Formula  Symmetry  Theory  Electron-phonon coupling strength  measured
NaCu$_2$S$_2$  #164  linear response in PBEsol  0.27  -
rock-salt tin arsenide  #225  linear response in PBEsol  0.47  electron–phonon coupling constant = 0.66 (single crystal, by McMillan's formula, inverted McMillan equation from Tc and calorimetric Debye temperature)
Ho$_5$Tl$_3$  #12  linear response in PBEsol  0.76  -
SrPd$_2$As$_2$  #139  linear response in PBEsol  0.65  electron–phonon coupling constant = 0.443 (by McMillan's formula, inverted McMillan formula from Tc and the Debye temperature)
LiZr2Tc  Fm-3m  linear response in PBEsol  0.63  -
RhPd$_2$Be$_2$  #139  linear response in PBEsol  0.32  -
RbZn$_2$Sb$_2$  #139  linear response in PBEsol  0.39  -